Fe4NiMgO8 (space group R3m, #160), ε_biax = -1.6% in the (0001) plane
functional: r²SCAN
remark: not the ground state
out-of-plane strain ε⊥ for the (0001) orientation: 1.476 %

Ni3Pd3Co2Ge8 (space group Pm, #6), ε_biax = +0.8% in the (100) plane
functional: GGA-PBE
volume per atom: 15 Å³/atom

ScNbN2O (space group Cmmm), +1% uniaxial strain along [010]
functional: GGA-PBE
softest optical mode frequency at q = 0 (negative if unstable): 79.38 cm-1
ε∞ (isotropic average): 6.461
direction-averaged n(0): 2.542

ordered In0.25Ga0.75P (space group P3m1, #156)
functional: GW (G0W0@PBE)
theoretical bandgap: 1.6 eV

TiSnBa2O6 (space group Amm2, #38), ε_biax = +0.5% in the (001) plane
functional: GGA-PBEsol
longest Ti–X distance (X = first-shell neighbor): 1.960 Å
out-of-plane strain ε⊥ for the (001) orientation: -0.306 %

Mo3VS8 (space group Pmm2)
functional: PBE+D3(BJ)
crystallographic density Dx: 4.850 g/cm^3
average nearest-neighbor distance: 2.374 Å
lattice parameter a: 3.148 Å
lattice parameter b: 11.86 Å
unit cell dimension c: 5.458 Å
average nearest-neighbor distance at the 6-coordinate Mo site: 2.394 Å

ordered W0.5Mo0.5SSe (space group P-6m2, #187), ε_biax = -1.5% in the (0001) plane
functional: PBE+D3(BJ)
out-of-plane strain ε⊥ for the (0001) orientation: 0.544 %

MgPbF4 (space group Pmn21, #31)
functional: LDA
ΔEf: -3.1 eV atom⁻¹

TiCaAsBr (space group Pmm2, #25)
functional: HSEsol
net magnetic moment μ: 0.5 μB per atom

BiRbO2 (space group R-3m, #166)
functional: r2SCAN+SOC
volume per atom: 19 Å³/atom

ordered ScGa0.5Al0.5O3 (space group R3, #146)
functional: GGA-PBE
conduction-band effective mass: 2.30 m₀

MoVN2 (space group P4/mmm), at 20 GPa
functional: PET-OMAD-S (machine-learned potential)
volume per atom: 9 Å³/atom

ZnK4As2 (space group R-3m, #166)
functional: revPBE
theoretical bandgap: 0.8 eV

CuCo (space group Cm, #8)
functional: GGA-PBE
lattice parameter a: 11.08 Å
lattice parameter b: 2.520 Å
unit cell dimension c: 5.056 Å
crystallographic density Dx: 8.877 g/cm^3
average nearest-neighbor distance: 2.458 Å
lattice parameter β (conventional cell): 103.2 °

ScTeCl, 2D form, uniaxial strain of +2.4% in the sheet plane, transverse to the shortest primitive vector
functional: GGA-PBE
theoretical minimum direct energy gap: 2.220 eV

Na3Cl2Br (space group Immm, #71)
functional: GGA-PBE
remark: without LO-TO splitting
ω_max(Γ): 177 cm-1

ScGa2BP4 (space group Pm), at 4 GPa
functional: GLLB-SC
reciprocal of the direction-averaged inverse hole effective mass: 0.649 m₀

HfGeTe4 (space group Cmc21, #36), ε_biax = +0.75% in the (010) plane
functional: rev-vdW-DF2
volume per atom: 30 Å³/atom
experiment: unstrained HfGeTe4 (Cmc21): volume = 29.03 Å³/atom (290 K, diffraction)

GaBCO, 2D form
functional: AM05
softest optical mode frequency at q = 0 (negative if unstable): 117.6 cm-1

ordered Cd0.8Hg0.2Se (space group P3m1, #156), P3m1 chemical order, 20% hetero-pairs
functional: LDA
volume per atom: 28 Å³/atom

TiTa2Hf2Se10 (space group P3m1, #156)
functional: PBE+D3(BJ)
volume per atom: 22 Å³/atom

SiO2 (silica) (space group P6222, #180), uniaxial strain ∥ [0001]: +2%, transverse dimensions constant
functional: r²SCAN
strain energy: 3.151 meV/atom
σ (uniaxial, tension positive): 4.154 GPa

Al3BN4 (space group P3m1), at 6 GPa
functional: HSE06@PBE
theoretical bandgap: 6.0 eV

ZrW2MoN4 (space group P3m1), +1% uniaxial strain along [11-20]
functional: PET-OMAD-S (machine-learned potential)
strain energy: 1.356 meV/atom
σ (uniaxial, tension positive): 4.110 GPa